We ran r2SCAN on FePt<sub>2</sub> (space group I4<sub>1</sub>/amd, No. 141) and found that its plasma frequency anisotropy ω<sub>p</sub>,mid/ω<sub>p</sub>,max along the principal axes is 1, its solar absorptance of a flat surface is 33 %, its luminous transmittance in daylight (10 nm film) is 14 %, its −ε<sub>1</sub>/ε<sub>2</sub> at 800 nm is 0.16, its power reflection coefficient at 800 nm is 67 % and its ΔR between polarizations at 800 nm is 2 points.

We ran r²SCAN with the coupling to phonons on Ti<sub>3</sub>ON (space group Imm2, No. 44) (spin-orbit: if heavy) and found that its Sommerfeld coefficient γ (r2SCAN, SOC-corrected where applicable) is 12.37 mJ/(mol K²).

When AgZnGaTe<sub>3</sub> (space group C222<sub>1</sub>, No. 20) is calculated with r²SCAN+rVV10, the net spin moment is 0.00 μB/atom.

When BaSe<sub>2</sub>S (space group P2<sub>1</sub>, No. 4) (temperature: 900, bands: hse06, carriers: electrons, doping: 19) is calculated with AMSET without the carriers' screening of phonons (r²SCAN's bands fitted to HSE06's, with spin-orbit coupling), the n-type Seebeck coefficient S (10¹⁹ cm⁻³, 900 K, AMSET) is -470 μV/K, the peak n-type thermoelectric power factor S²σ at 900 K from AMSET is 6.1 μW/(cm K²), the maximum n-type power factor along the best axis at 900 K (AMSET) is 9.0 μW/(cm K²), the best-to-worst-axis S²σ ratio at 900 K from AMSET, at the electron concentration that maximizes the best-axis S²σ is 1.9 and the zT_max (n-type, 900 K, assumed κ<sub>lat</sub>) is 0.41.

We ran r2SCAN on Dy<sub>2</sub>Sn<sub>2</sub>O<sub>7</sub> (space group Fd-3m, No. 227) and found that its modulus of elasticity in shear is 104 GPa and its Young's modulus is 264 GPa.

We ran r²SCAN+rVV10 on Tm3S4 (space group Cmmm) and found that its mass density is 6.75 g/cm3, its energy relative to competing phases is 4 meV atom⁻¹ and its density of states at the Fermi energy is 0.21 per eV per atom.

We ran r²SCAN+rVV10 on half-Heusler ScNiSb (space group F-43m, No. 216) and found that its mass density is 6.74 g/cm3, its energy relative to competing phases is -240 meV atom⁻¹ and its cohesive energy (E<sub>coh</sub>) is 4.97 eV per atom.

We ran r²SCAN+rVV10 on TaIr<sub>5</sub> (space group P4/mmm, No. 123) and found that its atomic volume is 14.5 Å^3/atom.

We ran r2SCAN on Sc<sub>3</sub>Te<sub>4</sub> (space group I4/mmm, No. 139) and found that its E<sub>form</sub> is -1.37 eV per atom.

When TiVFe6 (space group P4/mmm) is calculated with r2SCAN, the net spin moment is 1.34 μB/atom.

When the K<sub>4</sub>GaAl<sub>2</sub>Si<sub>3</sub>O<sub>12</sub>Br (11-1) surface (space group Cc, No. 9) is calculated with r2SCAN, the surface energy σ is 0.91 J/m^2.

We ran r2SCAN on TbB2C2 (space group P4/mbm) and found that its modulus of elasticity in shear is 135 GPa and its Young's modulus is 327 GPa.

We ran r2SCAN on CuMgS<sub>3</sub> (space group C2/c, No. 15) and found that its E<sub>form</sub> is -0.50 eV per atom.

We ran r²SCAN+rVV10 on Ge<sub>3</sub>TeSe<sub>2</sub> (space group C2/m, No. 12) and found that its net spin moment is 0.00 μB/atom.

We ran r²SCAN+rVV10 on MgIn<sub>2</sub>GeN<sub>4</sub> (space group Pmn2<sub>1</sub>, No. 31) and found that its bulk modulus B is 152 GPa.

We ran r2SCAN on Mn<sub>2</sub>Fe<sub>3</sub>Al<sub>4</sub> (space group P-3m1, No. 164) and found that its r²SCAN fraction of the positive part of CTE(300 K) compensated by modes with γ<sub>i</sub> < 0 is 5 %, its mean linear thermal expansion coefficient at 300 K within the full quasi-harmonic approximation (r2SCAN) is 12.9 10⁻⁶/K and its mean linear CTE mismatch with 21 × 10⁻⁶/K at 300 K (r2SCAN) is 8.8 10⁻⁶/K.

When AgCuGa2Se4 (space group I-4) is calculated with r2SCAN, the lattice contribution to the thermal conductivity along a at 300 K (Boltzmann transport, r2SCAN functional) is 2.20 W/mK, the κ<sub>ph</sub>(300 K) parallel to b from the Peierls–Boltzmann equation at the r²SCAN level is 2.20 W/mK, the r2SCAN BTE lattice thermal conductivity along c at 300 K is 2.04 W/mK, the κ-weighted median phonon MFP (r2SCAN, BTE, 300 K) is 75.4 nm, the lattice contribution to the thermal conductivity at 300 K (directional average, single isotope per element, r2SCAN + BTE) is 2.16 W/mK and the r2SCAN BTE 4ph share of heat-carrying phonon scattering at T = 300 K is 20.0 %.

We ran r2SCAN on Ba<sub>3</sub>CaGe<sub>3</sub> (space group Cmcm, No. 63) and found that its calculated band gap E<sub>g</sub> is 0.00 eV.

We ran r2SCAN on Ti<sub>4</sub>Fe (space group I4/m, No. 87) and found that its mass density is 5.29 g/cm3, its energy relative to competing phases is 42 meV atom⁻¹, its cohesive energy (E<sub>coh</sub>) is 4.73 eV per atom and its density of states at the Fermi energy is 1.12 per eV per atom.

We ran r2SCAN on LiY<sub>2</sub>Sn<sub>6</sub> (space group Cmmm, No. 65) and found that its mass density is 6.64 g/cm3, its energy relative to competing phases is 43 meV atom⁻¹, its cohesive energy (E<sub>coh</sub>) is 3.72 eV per atom and its density of states at the Fermi energy is 0.26 per eV per atom.

We ran r2SCAN on BaMo<sub>2</sub>O<sub>4</sub>(PO<sub>4</sub>)<sub>2</sub> (space group P2<sub>1</sub>/c, No. 14) and found that its largest eigenvalue of κ<sub>lat</sub> (r2SCAN, phonon BTE, T = 300 K) is 3.24 W/mK.

When Ag<sub>2</sub>ZnGa (space group Fm-3m, No. 225) is calculated with r2SCAN, the net spin moment is 0.00 μB/atom.

We ran r2SCAN on Cd<sub>2</sub>GeSiP<sub>4</sub> (space group I-4, No. 82) and found that its largest eigenvalue of κ<sub>lat</sub> (r2SCAN, phonon BTE, T = 300 K) is 13.29 W/mK.

We ran HSE06 on Bi2MgSe4 (space group R-3m) and found that its calculated smallest valence-to-conduction band separation at the same k-point is 1.20 eV.

When the (211) surface of BaTiO3 (space group Amm2) is calculated with r2SCAN, the surface energy σ is 1.14 J/m^2.

When Sc<sub>4</sub>NiIr<sub>2</sub> (space group R-3m, No. 166) is calculated with r2SCAN, the mass density is 8.08 g/cm3, the energy relative to competing phases is -8 meV atom⁻¹, the cohesive energy (E<sub>coh</sub>) is 5.85 eV per atom and the density of states at the Fermi energy is 0.51 per eV per atom.

We ran r2SCAN on Th<sub>4</sub>Ge<sub>3</sub>S (space group I4/mmm, No. 139) and found that its plasma frequency anisotropy ω<sub>p</sub>,mid/ω<sub>p</sub>,max along the principal axes is 1, its solar absorptance of a flat surface is 56 %, its luminous transmittance in daylight (10 nm film) is 35 %, its −ε<sub>1</sub>/ε<sub>2</sub> at 633 nm is 0.00, its power reflection coefficient at 633 nm is 42 % and its ΔR between polarizations at 633 nm is 3 points.

When CaIn (space group Pm-3m, No. 221) (spin-orbit: if heavy) is calculated with anisotropic Eliashberg theory in r²SCAN, the r2SCAN superconducting critical temperature from the anisotropic Eliashberg equations with any spin–orbit coupling (SOC) correction applied is 0.8 K.

We ran r²SCAN+U with independent particles and r²SCAN+U's gap, at 589 nm on Cu2As2O7 (space group C2/m) and found that its birefringence Δn at 589 nm for a photon energy below the direct gap is 0.277 and its n at 589 nm (for ħω < direct E<sub>g</sub>) is 2.10.

We ran r²SCAN+rVV10 on Ca<sub>2</sub>Sc<sub>2</sub>Sn<sub>2</sub>O (space group I4/mmm, No. 139) and found that its E<sub>form</sub> is -1.59 eV per atom.

When zinc-blende CdTe is calculated with HSEsol, the atomic volume is 34.0 Å^3/atom. As measured, CdTe (F-43m) has a volume of 34.01 Å³/atom (diffraction).

We ran r2SCAN on K<sub>2</sub>Sb<sub>4</sub>O<sub>11</sub> (space group C2/m, No. 12) (gap: own, wavelength: 589, thickness: 500) and found that its calculated absorption onset relative to the band gap is 0.52 eV, its calculated E<sub>P</sub> at the smallest direct gap is 0.00 eV, its real part of the complex refractive index at 589 nm is 1.77 and its birefringence value (Δn) at λ = 589 nm is 0.036.